Calculated properties

The (100) surface plane of D0a MoNi₃ (4.2 Å film) was studied in PW91, where its calculated VBM–CBM gap equals 0.0 eV.
Within PBE, SnSiO₄ (Cmmm, #65) is found to have a calculated VBM–CBM gap of 1.5 eV.
A (001) film of Sn (about 9 Å thick, with As for the outermost Sn) was studied in WC, where its calculated VBM–CBM gap equals 0.0 eV.
In the lab, bulk InGaS3 (P61) shows a band gap of 2.73 eV (imaging spectroscopic ellipsometry). Within HSE06@PBE, the (010) surface plane of InGaS₃ (Cm, #8) (5.7 Å film) is found to have a calculated VBM–CBM gap of 2.3 eV.